Computed values

crystal & space group & case & measured & method & remark & result \\
\hline
tetragonal IrPd & #141 & - & - & HISS & - & min. optical phonon freq. at Γ (imag. as negative) 139.2 cm^-1 \\
trigonal HfSn2PtSe8 & #156 & - & - & r2SCAN+rVV10 & - & ΔHf -0.7 eV atom⁻¹ \\
monoclinic PtNiGe2 & #6 & +2.4% isotropic strain within the (100) plane & - & PET-OMat-S (machine-learned potential) & - & energy relative to the unstrained structure 9.449 meV per atom; mean in-plane stress (negative in compression) 3.920 GPa \\
rhombohedral Cr3MnSe8 & #166 & -3% isotropic strain within the (0001) plane & - & vdW-DF2 & - & magnetic moment 0.8 μB/atom \\
cubic SiBr4 (silicon tetrabromide) & #217 & - & SiBr4 (P21/c): volume = 33.91 Å³/atom (147 K, diffraction) & r2SCAN+D3(BJ) & doubtful: two programs disagree under rev-vdW-DF2 & V/N 39 Å3/atom \\
orthorhombic SrCaY4O8 & #38 & -1.2% isotropic strain within the (001) plane & - & PBEsol & - & energy relative to the unstrained structure 3.302 meV per atom; mean in-plane stress (negative in compression) -2.938 GPa \\
hexagonal ScAuGa & #187 & - & - & PET-MAD-S 1.6 (machine-learned potential) & - & ΔHf -0.8 eV atom⁻¹ \\
hexagonal NaSnAs & #186 & - & - & PET-MAD-S 1.6 (machine-learned potential) & without LO-TO splitting & highest-frequency Γ mode without LO–TO splitting 227 cm^-1 \\
GdNbO4 & C2/c & +3% biaxial strain in the (001) plane & - & r²SCAN & - & V/N 13 Å3/atom \\
cubic KBaHgSb & #216 & - & - & HSE06 & - & calculated electronic band gap 1.3 eV \\
BiGa2AlN4 & Aem2 & - & - & optB88-vdW & - & calculated electronic band gap 0.3 eV \\
trigonal Nb2SSeTe2 & #156 & P3m1 ordering, 31% unlike pairs & - & HSE06+D3(BJ) & - & calculated electronic band gap 0.0 eV \\
PbGe5Se8 & C2/m & on the lattice of Sn5PbSe8 & - & rVV10 & - & DOS within ~0.4 eV of EF 0.562 states/eV per atom \\
Co2VGeSi2 & P4/mmm & - & - & PBEsol & - & DOS within ~0.2 eV of EF 0.770 states/eV per atom; spin polarisation of the electronic states near the Fermi level -5.46 %; maximum site-projected spin moment 0.240 Bohr magnetons \\
monoclinic Ba3Sr2CdO6 & #5 & - & - & MACE-MPA-0+D3(BJ) (machine-learned potential) & - & shear modulus (VRH average) 34.98 GPa; modulus of elasticity (Hill average) 89.93 GPa; polycrystalline Poisson's ratio ν (Hill average) 0.285; longitudinal wave speed cL in a polycrystal 4.448 km s⁻¹; polycrystalline transverse sound velocity 2.438 km s⁻¹; Debye temperature (elastic) 304.9 K \\
rhombohedral Au2AgIn2Sn & #160 & -3.6% isotropic strain within the (0001) plane & - & r2SCAN+D3(BJ) & - & calculated electronic band gap 0.0 eV \\
tetragonal Nb3Si2 & #127 & -3% isotropic strain within the (110) plane & - & r²SCAN & - & DOS within ~0.2 eV of EF 0.647 states/eV per atom; energy relative to the unstrained structure 38.17 meV per atom; mean in-plane stress (negative in compression) -12.99 GPa \\
orthorhombic Ta3W2Mo3 & #44 & - & - & EAM (force field) & - & shear modulus (VRH average) 103.9 GPa; modulus of elasticity (Hill average) 273.2 GPa; polycrystalline Poisson's ratio ν (Hill average) 0.315; longitudinal wave speed cL in a polycrystal 5.051 km s⁻¹; polycrystalline transverse sound velocity 2.627 km s⁻¹; Debye temperature (elastic) 343.6 K \\
orthorhombic CaEuFe4Si4 & #65 & -3% isotropic strain within the (010) plane & - & PBEsol+SOC & - & magnetic moment 1.0 μB/atom \\
rhombohedral CaLi4As2 & #166 & - & - & PBEsol & - & directionally averaged hole effective mass (harmonic mean) 0.320 m_0 \\
trigonal CsScZnF6 & #149 & - & - & r²SCAN & - & electron effective mass 0.71 m_0 \\
monoclinic Ni7AuAl4 & #6 & - & - & EAM (force field) & - & min. optical phonon freq. at Γ (imag. as negative) 53.64 cm^-1 \\
orthorhombic CuC2N3 (copper(I) dicyanamide) & #63 & +2% [001] uniaxial strain, lateral dimensions fixed & - & rev-vdW-DF2 & doubtful & directionally averaged hole effective mass (harmonic mean) 1.102 m_0 \\
monoclinic In2AlF6 & #12 & - & - & r²SCAN & - & DOS within ~0.2 eV of EF 0.052 states/eV per atom \\